First-principles data

Calculations on AgCuNi12Rh2 in Cmmm with SevenNet-0 (machine-learned potential) yield a Hill shear modulus of 60.23 GPa, a Young's modulus E in the Hill approximation of 164.1 GPa, a Poisson's ratio (Voigt–Reuss–Hill average) of 0.362, a polycrystalline P-wave velocity of 5.409 km/s, a polycrystalline transverse sound velocity of 2.515 km/s and a Debye temperature (elastic) of 370.5 K.
With r2SCAN-L, we obtain for Ga4HgAs4Se in R3m (remark: doubtful: it includes the strain energy of another functional's geometry) a formation energy per atom of -0.36 eV/atom.
With r²SCAN, we obtain for V4TiC5 in R-3m (at 1.5 GPa) a density of states N(E) averaged over approximately EF ± 0.2 eV of 0.395 states/eV per atom.
Calculations on indium sesquitelluride in Cmc21 (-0.5% biaxial strain in the (001) plane) with r2SCAN+D3(BJ) yield a mean atomic volume of 33.8 A^3/atom. In experiments on unstrained In2Te3 (F-43m), the volume is 35.18 Å³/atom (diffraction).
With PBEsol, we obtain for In4IrSc5 in P4/mmm (+0.5% biaxial strain in the (001) plane) a density of states N(E) averaged over approximately EF ± 0.2 eV of 0.807 states/eV per atom, a strain-induced change in total energy of 0.158 meV/atom and a ⟨σ∥⟩ (tension positive) of 0.418 GPa.
With MACE-MPA-0 (machine-learned potential), we obtain for Al4CuAg2 in R-3m (remark: without LO-TO splitting) a highest phonon wavenumber at q = 0 (without LO–TO splitting) of 256 1/cm.
Calculations on AgCoVNb5 in Pmm2 with OFR2 yield a density of states N(E) averaged over approximately EF ± 0.2 eV of 1.081 states/eV per atom.
Calculations on AlNi4La in Cmmm with BLYP yield a density of states N(E) averaged over approximately EF ± 0.2 eV of 0.456 states/eV per atom.
Calculations on NiCoPt10 in P2/m with r²SCAN (remark: not the ground state) yield a mean Co-site bond distance (CN = 10) of 2.679 Å.
With OFR2, we obtain for Au2W in P6/mmm a density of states N(E) averaged over approximately EF ± 0.2 eV of 0.985 states/eV per atom and a Fermi velocity averaged over the Fermi surface of 2.836 10⁵ m/s.
With PET-OMat-S (machine-learned potential), we obtain for Al5Ni3 in C2/m a mean atomic volume of 13.3 A^3/atom.
Calculations on manganese monoboride in I41/amd with optB88-vdW (remark: doubtful: it includes the strain energy of another functional's geometry) yield a formation energy per atom of -0.50 eV/atom. Experiment gives MnB (Pnma) a formation enthalpy of -75.3 kJ/mol, or -0.39 eV/atom (298 K).
With HSE06, we obtain for a nanosheet of Ge4Se3Te an electron affinity χ of 3.20 eV.
Calculations on AlZnAgSc in F-43m with mBEEF yield a mean atomic volume of 17.0 A^3/atom.
Calculations on elemental tin in Cmcm (+3% biaxial strain in the (001) plane) with SCAN+rVV10 yield a density of states N(E) averaged over approximately EF ± 0.4 eV of 0.170 states/eV per atom.
With PBEsol, we obtain for Ga5RuU in P4/mmm (+0.8% uniaxial strain along [001]) a density of states N(E) averaged over approximately EF ± 0.4 eV of 0.845 states/eV per atom, a maximum spin magnetic moment on a single atom of 1.649 μ_B, a strain-induced change in total energy of 0.405 meV/atom and a longitudinal stress in uniaxial tension (+) or compression (−) of 0.880 GPa.
Calculations on VCu2NaS4 in P-42m (+1.2% uniaxial strain along [110]) with r2SCANh yield a theoretical lowest direct band-gap energy E_dir of 2.000 eV.
Calculations on Cr3Ge in Pm-3n (+1% uniaxial strain along [111]) with PBEsol yield a density of states N(E) averaged over approximately EF ± 0.2 eV of 0.755 states/eV per atom, a strain-induced change in total energy of 1.065 meV/atom and a longitudinal stress in uniaxial tension (+) or compression (−) of 3.331 GPa.
Calculations on Sc8AsP3Sb4 in I4/mmm with r²SCAN yield a lattice constant a of 7.973 Å, a c-axis lattice parameter of 11.29 Å, a theoretical density of 4.695 g/cc and a mean distance to the closest neighbouring atom of 2.806 Å.
Calculations on C14H8S2 in P21/c (on the lattice of C14H8Se2) with r2SCAN+D3(BJ) yield a theoretical lowest direct band-gap energy E_dir of 2.863 eV. Measurements on unstrained C14H8S2 (P21/c) find an optical gap of 3.25 eV (powder, absorption edge in diffuse reflectance).
With LDA, we obtain for CoRh2Si in I4/mmm an elastic modulus C12 of 221.9 GPa, an elastic modulus C13 of 237.9 GPa, an elastic modulus C33 of 365.8 GPa, an elastic modulus C44 of 143.1 GPa, a maximum spin magnetic moment on a single atom of 1.403 μ_B and a magnetocrystalline anisotropy energy E_MCA (positive favors an easy axis) of -0.179 meV/atom.
With PBEsol+DMFT, we obtain for Na2NiO3 in C2/m a max. long-lived d moment (PM state) of 0.000 μ_B and a largest instantaneous d-shell moment m_inst of 1.198 μ_B.
Calculations on CdHf3C2 in P63/mmc (+1.6% biaxial strain in the (11-20) plane) with PBEsol yield a density of states N(E) averaged over approximately EF ± 0.4 eV of 0.393 states/eV per atom, a strain-induced change in total energy of 7.328 meV/atom and a ⟨σ∥⟩ (tension positive) of 4.713 GPa.
With r²SCAN, we obtain for Sr2CdGeN in P21/m a lowest zone-centre optic mode frequency (negative when imaginary) of 39.08 1/cm.
With HSE06, we obtain for Ag2RaSiS4 in I222 (+3.6% shear strain between [010] and [001]) an effective mass of electrons of 0.25 m_0.
Calculations on Y4La in I4/m with PET-OMat-S (machine-learned potential) yield a lowest zone-centre optic mode frequency (negative when imaginary) of 66.44 1/cm.
With vdW-DF-C09, we obtain for LuIBr in P21/m a density of states N(E) averaged over approximately EF ± 0.2 eV of 0.527 states/eV per atom.
Calculations on Bi2Ba3P4 in C2/c with PBEsol yield a lattice constant a of 13.94 Å, a length of lattice vector b of 12.14 Å, a c-axis lattice parameter of 6.660 Å, a theoretical density of 5.618 g/cc, a mean distance to the closest neighbouring atom of 2.803 Å and an angle β between the conventional lattice vectors a and c of 91.17 deg.
Calculations on molybdenum iron boride in P4/mbm with r2SCAN+rVV10 yield an optical reflectance for 589 nm light of 57.07 %, a RI at 589 nm of 3.361, a 589 nm extinction coefficient of 3.507, a RI at 193 nm of 2.008 and a 193 nm extinction coefficient of 2.510.
With r²SCAN, we obtain for KLiNb2S6 in R3 (+2% biaxial strain in the (10-10) plane) a mean atomic volume of 26.8 A^3/atom.
Calculations on Nb4TeS7 in P3m1 (+2.25% shear strain between [11-20] and [0001]) with SCAN+rVV10 yield a density of states N(E) averaged over approximately EF ± 0.4 eV of 0.517 states/eV per atom.
Calculations on In4YLaCa2Si4 in C2/m with MACE-MPA-0 (machine-learned potential) yield a bulk modulus B0 of 49 GPa.